PBEsol+D3 predicts that the neutral point defect Ca_i in calcium iodide (CaI2) in R-3m, rhombohedral (36-atom host supercell) has a calculated largest energy gap near the Fermi level of 3.383 eV and a calculated E_LUMO − E_HOMO of 0.000 eV. Measurements on undoped CaI2 (P-3m1) find a band gap of 6.0 eV.
SCAN+rVV10 predicts that a neutral Hg vacancy in Hg2Sb2O7 in Fd-3m (44-atom cell) (remark: doubtful: a missing or small moment may come from starting with too little spin, or none) has a calculated largest energy gap near the Fermi level of 0.559 eV and a calculated E_LUMO − E_HOMO of 0.000 eV.
HSE gives the neutral point defect V_B in CuB2SnO6 in P-1, triclinic (30-atom host supercell) (remark: doubtful) a calculated largest energy gap near the Fermi level of 1.816 eV, a calculated E_LUMO − E_HOMO of 1.816 eV, a total spin magnetic moment of the cell of 2 μ_B and a highest spin magnetic moment among all atomic sites of 0.875 μ_B.
rVV10 predicts that MgMoO4 in C2/c has a calculated largest energy gap near the Fermi level of 2.748 eV and a calculated E_LUMO − E_HOMO of 2.748 eV. As measured, MgMoO4 (C2/m) has an optical gap of 4.97 eV (the energy at which the edge's Urbach tails converge, from 100 to 500 K, by optical absorption, on a single crystal).